Simulation summary

1. SnSi6C7 [R3m]: PET-OMAD-S (machine-learned potential) volume per atom 11.1 Å³/atom
2. Gd6Pd13Zn4 [Im-3m]: PBE+U volume per atom 19.2 Å³/atom
3. marcasite-type OsSb2, -2% uniaxial deformation along [100]: PET-OMat-S (machine-learned potential) volume per atom 22.0 Å³/atom; vs lab value: unstrained OsSb2 (Pnnm): volume 21.26 Å³/atom (diffraction)
4. BaSrTi2O6 [I4mm]: DFT-PBE volume per atom 12.9 Å³/atom
5. Na2HgI4 [I-4], under biaxial strain of -1% in the (001) plane: DFT (r2SCAN) volume per atom 43.8 Å³/atom
6. Mn3Al [Fm-3m]: SevenNet-0 (machine-learned potential) (remark: not the ground state) volume per atom 11.7 Å³/atom
7. LiCrSSe [R3m]: PET-OMat-S (machine-learned potential) volume per atom 17.2 Å³/atom
8. Bi2ScLuO6 [P3m1]: vdW-DF2 volume per atom 15.1 Å³/atom
9. InGaAsSb [R3m]: vdW-DF-C09 volume per atom 29.3 Å³/atom
10. HfVN2 [P-6m2], under biaxial strain of +1.2% in the (0001) plane: PET-OMat-S (machine-learned potential) volume per atom 10.3 Å³/atom
11. TiPtSi [F-43m]: PET-OMat-S (machine-learned potential) volume per atom 17.1 Å³/atom
12. Sc2AlN3 [I4/mmm], +3% uniaxial deformation along [110]: DFT (r2SCAN) volume per atom 10.7 Å³/atom
13. YMoSe3 [P3m1], +1.5% uniaxial deformation along [11-20]: PBE+D3(BJ) volume per atom 25.8 Å³/atom
14. Eu6Pd6P17 [I-43m]: PBE+U volume per atom 20.1 Å³/atom
15. AlSb [P6_3/mmc]: SevenNet-0 (machine-learned potential) volume per atom 23.9 Å³/atom; vs lab value: AlSb (F-43m): volume 28.86 Å³/atom (diffraction)
16. tiemannite (HgSe), under biaxial strain of +1.2% in the (001) plane: DFT (LDA) volume per atom 28.3 Å³/atom; vs lab value: unstrained HgSe (F-43m): volume 28.15 Å³/atom (diffraction)
17. MgZnO2 [P-4m2], under biaxial strain of -1% in the (001) plane: DFT (r2SCAN) volume per atom 11.8 Å³/atom
18. MoReS4 [P-6m2]: DFT (LDA) volume per atom 16.6 Å³/atom
19. Re2S3Se [P3m1]: rVV10 volume per atom 18.9 Å³/atom
20. AuFeMn2O6 [R3]: SevenNet-l3i5 (machine-learned potential) volume per atom 11.1 Å³/atom
21. In4P3As [Amm2]: SevenNet-l3i5 (machine-learned potential) volume per atom 27.2 Å³/atom
22. TiW2Al [Fm-3m]: MACE-MPA-0 (machine-learned potential) volume per atom 15.6 Å³/atom
23. D022 VNi3: CHGNet 0.3.0 (machine-learned potential) volume per atom 11.1 Å³/atom; vs lab value: volume 11.31 Å³/atom (diffraction)
24. Cu2InGaO4 [P2/m]: PET-MAD-S 1.6 (machine-learned potential) volume per atom 12.2 Å³/atom
25. WMoC [Pnc2], +1% uniaxial deformation along [100]: DFT (r2SCAN) volume per atom 12.5 Å³/atom
26. In3PSb2 [I-4m2]: PET-MAD-S 1.6 (machine-learned potential) volume per atom 31.6 Å³/atom
27. Gd2S3-type Sc2O3: DFT-PBE volume per atom 10.6 Å³/atom; vs lab value: Sc2O3 (Ia-3): volume 11.96 Å³/atom (diffraction)
28. PtOS [P4/nmm]: WC volume per atom 12.6 Å³/atom
29. HfNbCN [P3m1]: DFT-PBEsol volume per atom 11.5 Å³/atom
30. Sr2TiSnO6 [P4/mmm], 4 GPa: rigid-ion Morse (force field) volume per atom 12.5 Å³/atom
31. Ti3CuAl2 [P2/m]: DFT-PBE volume per atom 15.6 Å³/atom
32. Pt2Cu3 [R-3m], under biaxial strain of +2% in the (11-20) plane: MEAM (force field) volume per atom 13.7 Å³/atom